Formula; Symmetry; Case; experiment; Theory; Remark; Volume [Å³/atom]
zinc-blende GaAs; F-43m; +2.4% uniaxial strain along [111]; unstrained GaAs (F-43m): volume = 22.59 Å³/atom (diffraction); LDA; -; 22.8
tetragonal MgZnSi2As4; I-4; -; -; rev-vdW-DF2; -; 22.9
orthorhombic MoAl2; Cmmm; -; -; PBEsol; -; 14.9
SrCuCl4; I4/mcm; -; -; SevenNet-l3i5 (machine-learned potential); not the ground state; 25.5
CsRb3K2As2; P3m1; at 1 GPa; -; r²SCAN; -; 39.0
tetragonal MoPt2Ni; P4/mmm; -; -; r2SCAN+rVV10; -; 14.1
trigonal Al2NP; P3m1; (0001)-plane biaxial strain: -1%; -; PET-OMAD-S (machine-learned potential); -; 14.7
ScVB4; P6/mmm; -; -; r2SCAN+SOC; -; 8.8
orthorhombic Zr3Mg; Pmmm; -; -; HSE06; -; 23.0
full-Heusler HfRh2Al; -; -; -; PBEsol; -; 15.1
monoclinic YScO4; Cm; (010)-plane biaxial strain: +1%; -; PBEsol; -; 11.6
tetragonal K3CdH5; I4/mcm; -; -; mBEEF; -; 19.8
trigonal CsK2ScP2O8; P-3m1; -; volume = 14.72 Å³/atom (293 K, diffraction); PBEsol; -; 14.6
trigonal Zn2SSe; P3m1; at a pressure of 2 GPa; -; PBEsol; -; 20.2
Ga5As4Sb; Imm2; -; -; PBEsol; -; 23.8
Ta8AlGaGe2; P422; +1.2% biaxial strain in the (001) plane; -; r2SCAN+SOC; -; 17.0